Computed values

DFT-PBEsol gives Cd5ZnS6 [R3] a direction-averaged hole mass mh (harmonic mean) of 0.334 m0.

GFN1-xTB (tight binding) predicts that fluorite-type cobalt disilicide (ε_[111] = +2.4%, uniaxial) has a cell volume per atom of 14 Å3/atom. Measurements on unstrained CoSi2 (Fm-3m) find a volume of 12.87 Å³/atom (diffraction).

DFT-PBE predicts that HfZrGe2O8 [Pmmm] (remark: without LO-TO splitting) has a maximum zone-center phonon frequency (no LO-TO splitting) of 839 cm⁻¹.

DFT-PBE gives B2 potassium chloride [Pm-3m] a cell volume per atom of 28 Å3/atom. Experimentally, KCl (Fm-3m) has a volume of 31.08 Å³/atom (298 K, diffraction).

DFT-r2SCAN predicts that a free-standing 2D crystal of zirconium molybdate (ε_biax = +2% in plane) (remark: doubtful) has a direction-averaged hole mass mh (harmonic mean) of 5.729 m0 and a strain-induced change in total energy of 5.007 meV per atom.

SevenNet-0 (machine-learned potential) gives Au1 P3 Zn1 [C2/m] (ε_[100] = -1.5%, uniaxial) a cell volume per atom of 19 Å3/atom.

PBE+D3(BJ) predicts that Mo4 S1 Se6 Te1 [Pm] has a cell volume per atom of 20 Å3/atom.

HSE06@PBE predicts that a free-standing 2D crystal of antimony telluride has an EA of 3.8 eV.